Simulation summary

| Compound | Symmetry | System | Theory | Remark | Result | experiment |
|---|---|---|---|---|---|---|
| wolframite-type WMgO₄ | - | - | DFT-PBEsol | - | electron effective mass m* 2.27 m_0 | - |
| In₅P₂As₃ | I4̄m2 | - | DFT (r2SCAN) | - | theoretical Eg 0.42 eV | In5P2As3 (alloy, F-43m): band gap = 0.79 eV (film, 77 K, photoluminescence) |
| C₂₈H₂₂O₂S₄ | P2₁/c | at 1.5 gigapascals | HSE06+D3(BJ) | doubtful: the cell isn't fully relaxed | atomic volume 9.6 Å3/atom | C28H22O2S4 (P21/c) at ambient pressure: volume = 10.96 Å³/atom (173 K, diffraction) |
| AuAlB₄ | P6/mmm | in the MgAuB₄ lattice | DFT (r2SCAN) | - | electronic DOS in a window of about ±0.2 eV centered on the Fermi energy 0.150 states/eV per atom | - |
| MgMn2O4 | R3m | - | SCAN+rVV10 | not the ground state | electronic DOS in a window of about ±0.4 eV centered on the Fermi energy 0.238 states/eV per atom; spin polarization P close to the Fermi level 99.64 %; maximum local spin moment 4.370 Bohr magnetons | - |
| BiOF | R3̄m | - | r2SCAN+D3(BJ) | - | electron effective mass m* 0.53 m_0 | - |
| GaInAu₆Sc₈ | C2/m | - | DFT (r2SCAN) | - | electronic DOS in a window of about ±0.4 eV centered on the Fermi energy 0.709 states/eV per atom | - |
| MnWB | P4/mbm | - | MACE-MPA-0 (machine-learned potential) | - | elastic stiffness constant C44 134.4 GPa; ν_VRH 0.265; longitudinal acoustic velocity (polycrystalline average) 5.482 km s⁻¹; transverse sound velocity vt of the polycrystalline aggregate 3.098 km s⁻¹; Debye temperature (elastic) 466.6 K | - |
| PuNa₃O₄ | Fmmm | +3.6% biaxial strain parallel to (001) | DFT-PBEsol | - | maximum local spin moment 2.634 Bohr magnetons; ΔE vs. the undeformed cell 12.92 meV atom⁻¹; mean biaxial stress (tension positive) 4.224 GPa | - |
| Sc₃TeS₂ | P3̄m1 | -1.5% biaxial strain parallel to (0001) | r2SCAN+D3(BJ) | - | a-axis length 3.702 Å; c-axis lattice parameter 22.13 Å; theoretical density 4.128 g/cm3; mean nearest-neighbour distance 2.661 Å; min. Te–1NN distance 2.865 Å; largest Te–ligand distance in the first coordination shell 2.945 Å | - |
| Rb2KAg3Sb2 | R-3m | - | PBEsol+D3 | - | theoretical lowest direct band-gap energy E_dir 1.393 eV | - |
| Mo₃TaO₈ | R3̄ | in the TaRu₃O₈ lattice | MS0 | - | electronic DOS in a window of about ±0.4 eV centered on the Fermi energy 0.217 states/eV per atom; spin polarization P close to the Fermi level 93.18 %; maximum local spin moment 2.036 Bohr magnetons | - |